V5ZnC2 (space group Immm) by PBEsol => wavenumber of the lowest-lying optical phonon at the Brillouin zone centre (negative if imaginary) 147.4 1/cm
Ni4Rh5Zn (space group P4/mmm) by MACE-MPA-0 (machine-learned potential) => wavenumber of the lowest-lying optical phonon at the Brillouin zone centre (negative if imaginary) 74.14 1/cm
ordered Mg0.125Cd0.5Zn0.375S (space group P3m1) by MACE-MPA-0 (machine-learned potential) => wavenumber of the lowest-lying optical phonon at the Brillouin zone centre (negative if imaginary) 21.83 1/cm
Zr8Cr (space group I4/mmm) by PET-OMat-S (machine-learned potential) => wavenumber of the lowest-lying optical phonon at the Brillouin zone centre (negative if imaginary) -36.00 1/cm
BaGa2PbO6 (space group R-3) by SevenNet-0 (machine-learned potential) => wavenumber of the lowest-lying optical phonon at the Brillouin zone centre (negative if imaginary) 75.44 1/cm
C46H26Br6N8O12 (space group P-1) by rVV10 => wavenumber of the lowest-lying optical phonon at the Brillouin zone centre (negative if imaginary) 21.30 1/cm
Ag2CuSn (space group P4/mmm) by PBEsol => wavenumber of the lowest-lying optical phonon at the Brillouin zone centre (negative if imaginary) 72.52 1/cm
LiAgF2 (space group Pmma) by SevenNet-0 (machine-learned potential) (remark: doubtful: it relaxed to a cell whose proportions differ from the given one's by over 8%) => wavenumber of the lowest-lying optical phonon at the Brillouin zone centre (negative if imaginary) -205.9 1/cm
Ba6Tc2N6O (space group R-3) by PET-OMat-S (machine-learned potential) => wavenumber of the lowest-lying optical phonon at the Brillouin zone centre (negative if imaginary) 44.65 1/cm
ZrFePd2 (space group I4/mmm) by HSEsol => wavenumber of the lowest-lying optical phonon at the Brillouin zone centre (negative if imaginary) 128.5 1/cm
LiNaSO4 (space group I-4) by PBEsol => wavenumber of the lowest-lying optical phonon at the Brillouin zone centre (negative if imaginary) 107.0 1/cm, average ε∞ 2.135, n_avg (long-wavelength limit, mean over directions) 1.461, refractive index difference ne − no 0.004 [measured: LiNaSO4 (P31c): refractive index = 1.491 (powder, at 589 nm, in the basal plane, grain immersion in white light)]
MgCd3S2Se2 (space group R3m) by PET-OMat-S (machine-learned potential) => wavenumber of the lowest-lying optical phonon at the Brillouin zone centre (negative if imaginary) 30.96 1/cm
Y2ZrCu6 (space group P6/mmm) by PBEsol => wavenumber of the lowest-lying optical phonon at the Brillouin zone centre (negative if imaginary) 98.25 1/cm
SrZnTi2N4 (space group P4mm) by PBEsol => wavenumber of the lowest-lying optical phonon at the Brillouin zone centre (negative if imaginary) -224.7 1/cm
VRh8 (space group I4/mmm) by GFN1-xTB (tight binding) => wavenumber of the lowest-lying optical phonon at the Brillouin zone centre (negative if imaginary) 91.28 1/cm
C2H3AuClN (space group P2_1/m), under an applied pressure of 1 GPa by HSE06+D3(BJ) => wavenumber of the lowest-lying optical phonon at the Brillouin zone centre (negative if imaginary) 27.56 1/cm